Mo$_{3}$S$_{4}$SeTe in Cm, I$_{\mathrm{S}}$ (site 1 of 4), substitution level 1/20 by r2SCAN+D3(BJ) -> lattice parameter a 13.31 Å, b-axis lattice constant 3.264 Å, unit cell dimension c 9.924 Å, average distance from the impurity site to the 3 nearest atoms 2.723 Å, relative variation of the volume per atom 2.630 %
ordered W$_{0.5}$Mo$_{0.5}$S$_{2}$ in Cm by PBE+rVV10L -> computed min. direct gap 1.568 eV [expt.: W0.5Mo0.5S2 (alloy, 2H, P63/mmc): smallest direct gap 1.94 eV (80 K, reflectance spectroscopy)]
Nb$_{2}$W$_{2}$S$_{6}$TeSe in Pm by vdW-DF-cx -> ΔH$_{f}$ -1.00 eV atom⁻¹
NaCl-type BaO by r2SCAN+D3(BJ) -> ΔH$_{f}$ -2.77 eV atom⁻¹ [expt.: formation enthalpy -553.5 kJ/mol (NaCl type, 298 K)]
Zn$_{6}$S$_{5}$Se in Cm, P$_{\mathrm{S}}$ (site 1 of 5), substitution level 1/10 by DFT (PBE) -> substitution energy E$_{sub}$ 2.21 eV
Ni3Al5 in P4/mmm, neutral Ni vacancy (site 3 of 3), 32-atom cell by optB88-vdW -> DOS within ~0.4 eV of E$_{F}$ 0.314 states/eV per atom
Ge$_{2}$Si in P3m1, (11$\bar{2}$0) face, H-terminated 4.0 Å slab by DFT (PBEsol) -> CBM depth below vacuum 2.88 eV
ZnSb$_{2}$O$_{4}$ in P4$_{2}$/mbc, Al$_{\mathrm{Zn}}$, substitution level 1/4 by revPBE+D3(BJ) (remark: doubtful) -> total spin magnetic moment of the cell 0.156 Bohr magnetons, maximum local spin moment 0.016 Bohr magnetons
PtPdSi$_{2}$ in P2$_{1}$/m by DFT (PBE) -> ΔH$_{f}$ -0.60 eV atom⁻¹
ordered In$_{0.5}$Ga$_{0.5}$ in Pm$\bar{3}$m by PET-OMat-S (machine-learned potential) -> mean atomic volume 23.6 Å3/atom
Ca3Ag3P2As in P3, neutral P vacancy (next to 6 Ag and 3 Ca), 27-atom cell by DFT (PBEsol) -> average outward movement of the atoms coordinating the defect site -0.054 Å, maximum host-atom displacement 0.111 Å
ordered HgSe$_{0.4}$Te$_{0.6}$ in R3m by PET-OMAD-S (machine-learned potential) -> ΔH$_{f}$ -0.15 eV atom⁻¹